Calculated properties

- ordered W0.5Mo0.5N (No. 9), +0.5% biaxial strain in the (010) plane: DFT (r2SCAN) cell volume per atom 10.2 Å^3/atom
- KCu2Se2 (No. 139), at 1.5 GPa: PET-OMat-S (machine-learned potential) cell volume per atom 21.0 Å^3/atom [measured: KCu2Se2 (Fmmm) at ambient pressure: volume = 21.91 Å³/atom (diffraction)]
- Pt4Bi7Sb (No. 146): PET-OMat-S (machine-learned potential) cell volume per atom 26.2 Å^3/atom
- Sn8S3Se3Te2 (Pm), -3% uniaxial strain along [100]: optB88-vdW cell volume per atom 30.2 Å^3/atom
- YCo5 (No. 191), -1.5% biaxial strain in the (10-10) plane: MACE-MPA-0 (machine-learned potential) cell volume per atom 13.7 Å^3/atom [measured: unstrained YCo5 (P6/mmm): volume = 14.06 Å³/atom (diffraction)]
- MnFe2Co8Ni (No. 35), -1.2% biaxial strain in the (001) plane: SevenNet-l3i5 (machine-learned potential) cell volume per atom 11.2 Å^3/atom
- CaPbZr2O6 (Amm2): MACE-MPA-0+D3(BJ) (machine-learned potential) cell volume per atom 14.2 Å^3/atom
- MnCd2Zn5O8 (No. 156): DFT-PBEsol cell volume per atom 12.9 Å^3/atom
- ordered Hf0.5Zr0.5O2 (No. 7), at 8 GPa: DFT (r2SCAN) cell volume per atom 11.1 Å^3/atom
- FeAlO3 (No. 155), at 4 GPa: CHGNet 0.3.0 (machine-learned potential) cell volume per atom 9.4 Å^3/atom [measured: FeAlO3 (Pna21) at ambient pressure: volume = 9.85 Å³/atom (298 K, diffraction)]
- ordered WSe1.75S0.25 (No. 8): PBE+D3(BJ) cell volume per atom 19.6 Å^3/atom
- B2NAs (No. 187): r2SCAN+rVV10 cell volume per atom 13.5 Å^3/atom
- alpha-Ti (No. 194): GFN1-xTB (tight binding) cell volume per atom 18.2 Å^3/atom [measured: volume = 17.66 Å³/atom (diffraction)]
- Hf3S4Se2 (Cm), -0.5% biaxial strain in the (010) plane: PBE+D3(BJ) cell volume per atom 22.3 Å^3/atom
- chalcopyrite CuGaSe2 (I-42d), -1.6% biaxial strain in the (001) plane: DFT (LDA) cell volume per atom 20.8 Å^3/atom [measured: unstrained CuGaSe2 (I-42d): volume = 21.76 Å³/atom (293 K, diffraction)]
- tetragonal chalcocite (Cu2S): MACE-MPA-0 (machine-learned potential) cell volume per atom 15.0 Å^3/atom [measured: volume = 15.02 Å³/atom (diffraction)]
- ordered In0.5Ga1.5O3 (No. 8), -0.8% biaxial strain in the (100) plane: GFN1-xTB (tight binding) cell volume per atom 12.4 Å^3/atom
- K3CuCr2O8 (No. 164): DFT-PBE cell volume per atom 15.3 Å^3/atom
- NaCl-type CdTe: PBEsol+SOC cell volume per atom 27.1 Å^3/atom [measured: CdTe (F-43m): volume = 34.01 Å³/atom (diffraction)]
- SbI3 (No. 173): PET-OMat-S+D3(BJ) (machine-learned potential) cell volume per atom 40.6 Å^3/atom [measured: SbI3 (R-3): volume = 42.20 Å³/atom (diffraction)]
- Co2Si (No. 194), at 6 GPa: DFT (r2SCAN) cell volume per atom 10.1 Å^3/atom [measured: Co2Si (Pnma) at ambient pressure: volume = 10.89 Å³/atom (diffraction)]
- GaP: DFT-PBE cell volume per atom 21.0 Å^3/atom [measured: volume = 20.24 Å³/atom (diffraction)]
- ZrPtCo2Si4 (Pm), at 8 GPa: DFT-PBE cell volume per atom 13.5 Å^3/atom
- Ruddlesden-Popper Sr2SnO4 (I4/mmm): PET-OMAD-S (machine-learned potential) cell volume per atom 14.7 Å^3/atom